First-principles data

Formula; Symmetry; Functional; Volume per atom [Å^3/atom]; expt.
TlPb4Se5; I4/mmm; r²SCAN; 29.1; -
Sr3SiO5; I4/mcm, tetragonal; r²SCAN; 14.2; Sr3SiO5 (P4/ncc): volume 14.44 Å³/atom (diffraction)
zinc-blende BeSe; F-43m, cubic; r2SCAN+rVV10; 17.1; -
Mg2Zn3SeS4; I-4m2, tetragonal; r2SCAN+rVV10; 21.2; -
Mg2ZrN2; P-3m1, trigonal; rev-vdW-DF2; 13.7; -
SrZr3N4; R-3m, rhombohedral; r²SCAN; 13.2; -
KNa2AgO2; Pnnm, orthorhombic; r²SCAN; 17.9; -
Ba2Bi3; Immm, orthorhombic; r²SCAN; 39.4; volume 38.43 Å³/atom (293 K, diffraction)